DFT results

We ran PET-MAD-S 1.6 (machine-learned potential) on RbCsGeCl₄ (I4mm, #107) and found that its volume is 33.0 Å³/atom.
We ran PET-OMat-S (machine-learned potential) on Zr2VIn3 (R-3m) and found that its volume is 21.3 Å³/atom.
When In₃Nb₅ (Cmmm, #65) is calculated with PET-MAD-S 1.6 (machine-learned potential), the volume is 19.2 Å³/atom.
When HgGa4As4Te (R3m) is calculated with r²SCAN, the volume is 24.9 Å³/atom.
We ran HSEsol+SOC on Ga₂InBAs₃P (Cm, #8) and found that its volume is 20.5 Å³/atom.
When AlTe (C2/m, #12) is calculated with LDA, the volume is 30.0 Å³/atom.
When Mg3ZnO4 (Cmmm) (-1% biaxial strain in the (001) plane) is calculated with r²SCAN, the volume is 9.2 Å³/atom.
When ZnPt₃V₂ (P4/mmm, #123) is calculated with PBEsol, the volume is 13.9 Å³/atom.
When NiTi (P21/m) is calculated with PBEsol, the volume is 13.3 Å³/atom. As measured, it has a volume of 13.64 Å³/atom (diffraction).
We ran r²SCAN on Fe₃Se₄ (Fd-3m, #227) (at 5 GPa) (remark: doubtful) and found that its volume is 18.2 Å³/atom. When Fe3Se4 (C2/m) at ambient pressure is measured, the volume is 17.70 Å³/atom (diffraction).
When rocksalt ZnTe (Fm-3m, #225) is calculated with PBEsol, the volume is 22.7 Å³/atom. Measurements on ZnTe (F-43m) find a volume of 28.08 Å³/atom (diffraction).
We ran r²SCAN+rVV10+SOC on CaPbS2 (R-3m) and found that its volume is 24.7 Å³/atom.
When NaZnAsO4 (I-4) is calculated with LDA (remark: doubtful: it relaxed to a cell whose proportions differ from the given one's by over 8%), the volume is 13.2 Å³/atom.
When La₂Mg (P4/mmm, #123) is calculated with AM05, the volume is 31.7 Å³/atom.
We ran r²SCAN on Al₆Ga₃ZrHf₂ (Fmmm, #69) (at 6 GPa) and found that its volume is 16.4 Å³/atom.
When Ga₃Mo (Pm-3m, #221) is calculated with HSE06, the volume is 15.5 Å³/atom.